DFT results

| Formula | Space group | System | Method | Remark | Computed band gap [eV] | lab value |
|---|---|---|---|---|---|---|
| Ca3LaFe4C4 | I4mm | (100) biaxial strain, ε_∥ = -1.5%, ε_⊥ = 0 | HISS | - | 0.00 | - |
| Mo2Ta2C3 | C2/m | - | HSE06 | - | 0.00 | - |
| Rb2KPdCl5F | Cm | - | vdW-DF2 | - | 0.00 | - |
| Ta2Nb2Fe | I4/mmm | - | PBEsol | doubtful: it relaxed to a cell whose proportions differ from the given one's by over 8% | 0.00 | - |
| Ba2AlNbO6 (barium aluminum niobate) | Fm-3m | - | DSH | - | 5.60 | - |
| VMoP2 | Pmc21 | 2 + 2 superlattice | PBEsol | - | 0.00 | - |
| FrNaTe | P4/nmm | - | HSE06 | - | 2.40 | - |
| ordered Ge0.125Si0.875 | P3m1 | in the SnSi7 lattice | GFN1-xTB (tight binding) | - | 0.47 | - |
| Cd2Mg2SSe3 | Amm2 | - | r²SCAN-L | - | 1.87 | - |
| SrYNO | P4/mmm | in the CaYNO lattice | TM | doubtful: the gap is so narrow that the bands may be crossed or inverted | 0.12 | - |
| Gd3HfO | P-4m2 | - | HSE12s | - | 0.00 | - |
| Sr3GeO5 | P-43m | in the Ba3GeO5 lattice | HSE06 | - | 3.48 | - |
| ordered Cd0.6Zn0.4S0.2Te0.8 | Imm2 | - | rMS-RPBEl | - | 0.92 | - |
| ZrV2C | Cmcm | - | HSE06 | - | 0.00 | - |
| ordered Sn0.5Si0.125Ge0.375 | Cm | -0.5% [001] uniaxial strain | PBEsol+D3(BJ) | - | 0.00 | - |
| Mo4Se3 | R-3m | in the Bi4Se3 lattice | EV93 | - | 0.00 | - |
| AgCuGa2Se4 | I-4 | at a pressure of 6 GPa | GW (G0W0@HSE06) | - | 1.76 | - |
| Nb2CSi | Pmm2 | in the W2CSi lattice | HSE06 | - | 0.00 | - |
| BeTe (beryllium telluride) | P4_2/mnm | +2% strain along the [110] axis, no transverse cell relaxation | HSE06 | - | 2.67 | unstrained BeTe (F-43m): band gap 2.8 eV |
| ZrCu5Ga | P4/mmm | - | r²SCAN | - | 0.00 | - |
| Ti3Cr2Si2C7 | R3m | in the Ti3Mo2Si2C7 lattice | r²SCAN | - | 0.00 | - |
| MgCdZn2S4 | P-42m | +1% biaxial strain in the (001) plane | DD-r²SCANH | - | 3.75 | - |
| TaNbGe | Fmmm | - | vdW-DF-C09 | - | 0.00 | - |
| MgPbF6 | R-3 | - | HSE06 | - | 4.12 | - |
| NaBaLaCl6 | P3 | on the lattice of NaBaLaBr6 | DD-RSH-CAM | - | 7.83 | - |
| HfSn3S8 | P-3m1 | - | evGW0@r²SCAN | - | 1.79 | - |
| NaLaIn2Br6 | R3 | - | evGW@r²SCAN | - | 6.27 | - |
| ZrRuAl | P-62m | - | HSE12 | - | 0.00 | - |
| AgF3 (silver trifluoride) | R-3c | - | HSE06 | doubtful | 0.00 | - |
| Cs2BiOF5 | I4mm | in the Cs2SbOF5 lattice | HSE06 | - | 3.61 | - |
| Ni3Sn | P6_3/mmc | -0.8% isotropic strain within the (0001) plane | HSE06 | - | 0.00 | unstrained Ni3Sn (P63/mmc): band gap 0 eV (metallic, no gap) |
| LaPdGa | P-6m2 | - | HSE06 | - | 0.00 | - |